Computed values

| formula | symmetry | method | remark | volume [Å³/atom] | experiment |
|---|---|---|---|---|---|
| LaPtNiSi2 | #107 | DFT (PBEsol) | - | 17 | - |
| rock-salt CdS | - | PET-OMAD-S (machine-learned potential) | - | 20 | CdS (F-43m): volume = 24.81 Å³/atom (diffraction) |
| Cd2HgS2Te | #156 | PET-MAD-S 1.6 (machine-learned potential) | - | 29 | - |
| SnSi3 | #42 | DFT (PBEsol) | - | 25 | - |
| Co4NiPt2Cu5 | Pmm2 | DFT (PBE) | - | 12 | - |
| rhombohedral LaAlO3 | #167 | MACE-MPA-0 (machine-learned potential) | - | 11 | volume = 10.85 Å³/atom (diffraction) |
| bct C | #139 | PET-OMat-S (machine-learned potential) | - | 6 | C (Fd-3m): volume = 5.67 Å³/atom (293 K, diffraction) |
| BiAsS2I2 | #26 | PBE+D3(BJ) | - | 28 | - |
| PrHg2 | #191 | DFT (PBE) | not the ground state | 26 | - |
| Ta2Co | #140 | EAM (force field) | - | 16 | volume = 15.49 Å³/atom (diffraction) |
| antifluorite Li2Se | - | PBE+D3 | - | 17 | volume = 18.05 Å³/atom (diffraction) |
| Mg2Zn3O5 | #8 | DFT (LDA) | - | 12 | - |
| Zn2GeS4 | I-42m | DFT (LDA) | - | 20 | - |
| Se2S | #1 | MACE-MPA-0+D3(BJ) (machine-learned potential) | doubtful: it relaxed to a cell whose proportions differ from the given one's by over 8% | 28 | - |
| CdAl2Se4 | #5 | DFT (PBEsol) | - | 25 | CdAl2Se4 (I-4): volume = 25.20 Å³/atom (diffraction) |
| Na2AlInSi4O12 | #5 | DFT (PBE) | - | 11 | - |